Calculated properties

Al1 B4 N5 (I-4, no. 82), under biaxial strain of +4.5% in the (001) plane; rSCAN; volume per atom: 7 Å³/atom
LaNiO2 (P4/mmm), -3% biaxial strain in the (100) plane; WC; net magnetization: 0.0 μB per atom
S2 Sb3 (R-3m, no. 166); PBEsol; heat of formation: -0.1 eV atom⁻¹
Ga1 Rh7 (Fm-3m, no. 225), +0.8% uniaxial deformation along [001]; PBEsol; density of states within about 0.2 eV of the Fermi energy: 1.031 states/eV per atom; strain energy Es: 0.742 meV per atom; axial stress under uniaxial loading (tensile positive): 2.142 GPa
Ba2 In1 Si1 Zn2 (P-6m2, no. 187); r2SCAN; ρ: 5.096 g/cm^3; avg. NN distance rNN: 2.909 Å; lattice parameter along the a axis: 4.501 Å; c: 10.18 Å; ⟨d⟩ from the In site to its 3 NNs: 2.599 Å
C4 Mo1 Ti6 V1 (R3m, no. 160); r2SCAN; density of states within about 0.4 eV of the Fermi energy: 0.705 states/eV per atom
As1 Nb1 O4 (Cmc21, no. 36); B3LYP; calculated lowest direct band-gap energy E_dir: 3.993 eV
Lu1 Se8 V2 Y1 (I-4, no. 82), under biaxial strain of -0.75% in the (001) plane; TM; strain energy Es: 0.726 meV per atom; mean in-plane stress σ∥ (positive = tensile): -0.647 GPa
As2 B4 P1 Sb1 (R3m, no. 160), under biaxial strain of -0.5% in the (11-20) plane; HLE17; calculated energy gap: 1.1 eV
ordered YOI0.25Br0.75 (Cm, no. 8); MACE-MPA-0+D3(BJ) (machine-learned potential); volume per atom: 22 Å³/atom
Mg1 P1 Sb1 Si1 (Cc, no. 9); r2SCAN; ω_max(Γ) of the simulation cell: 457.6 cm-1
Ba2 Cu1 Ir1 (R3m, no. 160), biaxially strained by +1.5% in the (0001) plane, cell otherwise fixed; r2SCAN (remark: doubtful); average vF: 2.650 10⁵ m/s
Hf2 Rh1 Ti1 (P4/mmm, no. 123); PET-OMat-S (machine-learned potential); heat of formation: -0.4 eV atom⁻¹
Al5P2As2Bi (R3m), -1.5% biaxial strain in the (0001) plane; optB88-vdW; volume per atom: 23 Å³/atom
Cr2 Pt3 (I4/mmm, no. 139), cell parameters taken from V2Pt3; PET-OMat-S (machine-learned potential) (remark: without LO-TO splitting); top zone-centre optical mode: 256 cm-1
Al1 Cu1 Ir1 Pd1 (F-43m, no. 216); LDA; density of states within about 0.2 eV of the Fermi energy: 0.368 states/eV per atom; average vF: 5.546 10⁵ m/s
Cl6 In1 Na3 (R-3, no. 148); PBEsol; CBM effective mass: 0.61 mₑ
Bi2 Se1 Te2 (Immm, no. 71); PBEsol; volume per atom: 33 Å³/atom
Cd2 Mg4 Se5 Te1 (P1, no. 1), -1% uniaxial deformation along [001]; r2SCAN; lowest zone-centre optic mode frequency (negative when imaginary): 41.59 cm-1; mean electronic dielectric constant ε∞: 4.997; n∞ (orientational average): 2.236
Ta3 Ti2 W1 (Cmmm, no. 65); PBEsol; bulk modulus: 181 GPa
calcium silicon nitride (I-42d, no. 122), at 15 gigapascals; mBEEF; volume per atom: 11 Å³/atom; vs measured: CaSiN2 (Pbca) at ambient pressure: volume 12.11 Å³/atom (150 K, diffraction)
VAuAl (P63/mmc); r²SCAN+SOC (remark: not the ground state); density of states within about 0.2 eV of the Fermi energy: 0.414 states/eV per atom; largest on-site spin moment: 2.297 μ_B; largest orbital moment magnitude on any atom: 0.023 μ_B
Au2 Ge2 Mg1 Sr1 (P-3m1, no. 164); r2SCAN; ρλ along the c-axis: 18.98 10⁻¹⁶ Ω m²
RbNaCdTe2 (I-4m2); WC; CBM effective mass: 0.14 mₑ